Simulation summary

| crystal | space group | case | method | mean atomic volume [Å^3/atom] | experiment |
|---|---|---|---|---|---|
| zircon scandium vanadate | - | at 4 GPa | HISS | 11.3 | ScVO4 (I41/amd) at ambient pressure: volume 11.72 Å³/atom (diffraction) |
| AgNi2Si | I4/mcm, tetragonal | - | r2SCAN | 12.7 | - |
| SiGe | R-3m | - | Tersoff (force field) | 21.3 | - |
| MgAu5As | P4/mmm, tetragonal | - | HSE06 | 18.6 | - |
| Mg2Sn2P3As | C2 | +2.25% biaxial strain in the (001) plane | HISS | 25.9 | - |
| BaMgPF | P4/nmm, tetragonal | - | MS-PBEl | 22.7 | - |
| InAl3P2As2 | Cmm2 | - | HSE06 | 22.9 | - |
| AlGa3SnSb2Te | Cm | - | PBEsol | 29.2 | - |
| LaAgAl6 | P4/mmm, tetragonal | - | PBEsol | 20.0 | - |
| Ti4NbCo5 | P4/mmm, tetragonal | at 3 GPa | PBEsol | 12.6 | - |
| HfZrTi2N2 | Pm | - | r2SCAN | 14.0 | - |
| ferroelectric LN | - | -0.5% biaxial strain in the (11-20) plane | PBEsol | 10.5 | unstrained LiNbO3 (R3c): volume 10.63 Å³/atom (293 K, diffraction) |